As measured, unstrained Mo5Si3 (I4/mcm) has a volume of 14.17 Å³/atom (diffraction).
Q: What does PBEsol give for tetragonal Mo5Si3 in I4/mcm ((110) plane strained biaxially by +1.5%)?
A: The volume is 14.3 Å³/atom.

Task: estimate the PBEsol result for InAlSb2 in R3m.
Answer: volume 31.9 Å³/atom

When unstrained CuMnO2 (C2/m) is measured, the volume is 11.38 Å³/atom (diffraction).
Q: What does SevenNet-0 (machine-learned potential) give for CuMnO2 in P-1 (uniaxial strain ∥ [001]: -1.5%)?
A: The volume is 12.1 Å³/atom.

Q: What does PBE+U give for spinel MnRh2O4?
A: The volume is 11.9 Å³/atom.

Q: What does rev-vdW-DF2 give for ordered Ga0.5Al0.5As0.5Sb0.5 in Pmm2?
A: The volume is 26.9 Å³/atom.

Task: estimate the LDA result for ordered Ta0.5Nb0.5C in P4/mmm.
Answer: volume 10.7 Å³/atom

Q: What does PBE+D3(BJ) give for ordered W0.5Mo0.5SSe in P3m1 ((0001) plane strained biaxially by -4.5%)?
A: The volume is 17.2 Å³/atom.

Task: estimate the PBEsol result for HfMn6Sn6 in P6/mmm.
Answer: volume 16.6 Å³/atom

Q: What does PBEsol give for PtNi3GeSi3 in Pm (pressurized to 2 GPa)?
A: The volume is 12.8 Å³/atom.

Experimentally, unstrained HfO2 (P21/c) has a volume of 11.53 Å³/atom (diffraction).
Q: What does PET-OMAD-S+D3(BJ) (machine-learned potential) give for rutile HfO2 in P42/mnm (+3.6% uniaxial strain along [100])?
A: The volume is 12.3 Å³/atom.

Experimentally, unstrained PtGe2 (Pnnm) has a volume of 17.39 Å³/atom (diffraction).
Task: estimate the r²SCAN result for PtGe2 in Pnnm ((001) plane strained biaxially by +1%).
Answer: volume 17.8 Å³/atom

In experiments on KNbO3 (P4mm), the volume is 12.98 Å³/atom (diffraction).
Q: What does LDA give for rhombohedral perovskite KNbO3?
A: The volume is 12.5 Å³/atom.

Q: What does r²SCAN give for ordered Zr0.25Ti0.75Si in Pmc21 (Pmc21-type order, 40% pairs of dissimilar atoms)?
A: The volume is 15.5 Å³/atom.

Q: What does SCAN give for Hg3Sb in Pmmm (pressurized to 4 GPa)?
A: The volume is 23.7 Å³/atom.

Task: estimate the PBEsol result for Sc6CdB2Sb in P4/mmm (uniaxial strain ∥ [001]: +1.2%).
Answer: volume 19.8 Å³/atom

Q: What does PBEsol give for MoPb2 in I4/mmm?
A: The volume is 21.5 Å³/atom.